Computed values

We ran PBEsol on Ti₂GeO₆ [C222, no. 21] and found that its crystallographic density D_x is 2.594 g/cm3, its average distance from each atom to its closest neighbor is 1.770 Å, its unit-cell parameter a is 5.659 Å, its b-axis lattice constant is 9.686 Å, its unit-cell edge length c is 6.174 Å and its Ti–neighbour distance averaged over the 4 closest atoms is 1.804 Å. We ran rVV10 on a sheet of SnSb₂Te₄ [R3̄m, no. 166] (2 layers) and found that its valence band maximum below the vacuum level is 4.91 eV. We ran LDA on the (100) surface of HgZnF4 [Cmmm] (10.5 Å film) and found that its specific surface energy is 0.47 J/m^2. In the lab, GaTe0.5Se0.5 (alloy, monoclinic, C2/m) shows a band gap of 1.8 eV (nanostructure, photoluminescence). We ran HSE06@PBE on a sheet of ordered GaTe₀.₅Se₀.₅ [P3m1, no. 156] (4 layers) and found that its calculated minimum direct band gap is 1.224 eV. We ran PBE on In₂CO (112̄0) [R3m, no. 160] (3.7 Å film) and found that its E_vac − E_CBM is 4.58 eV. When a Sn-on-Ga substitution in ordered Ga₀.₅Al₀.₅N [Pmc2₁, no. 26] (1 in 8) is calculated with MACE-MPA-0 (machine-learned potential), the substitutional energy is 1.71 eV. When Hg3BiSbS2Cl8 [Cm] is calculated with rVV10, the mean atomic volume is 27.2 A^3/atom. When a Sn-on-P substitution in CdZnLi₂P₂ [P4̄m2, no. 115] (12.5% Sn) is calculated with PBE, the calculated energy separation between the highest filled and lowest empty states is 0.000 eV. When Nb₄C₃N [Pm3̄m, no. 221] is calculated with r2SCAN, the density of states within about 0.4 eV of the Fermi energy is 0.385 states/eV per atom. We ran PBEsol on a neutral V-on-Mg antisite (site 1 of 2) in Mg2GaVP4 [I-4] (32-atom cell) and found that its mean outward relaxation of the nearest neighbours around the defect is -0.212 Å and its maximum host-atom displacement is 0.227 Å. We ran PBEsol on a La-on-Sr substitution in ZrHfSr₂O₆ [I4/m, no. 87] (1 in 6) and found that its substitutional energy is 0.71 eV. When the (010) surface of Fe2SiP [Pmc21] (11.8 Å film) is calculated with PBE (remark: doubtful), the density of states within about 0.2 eV of the Fermi energy is 1.148 states/eV per atom.